As measured, BPO4 (I-4) has a volume of 10.38 Å³/atom (diffraction). We ran vdW-DF3-opt2 on cristobalite-type BPO4 in I-4 and found that its cell volume per atom is 10 Å³ per atom.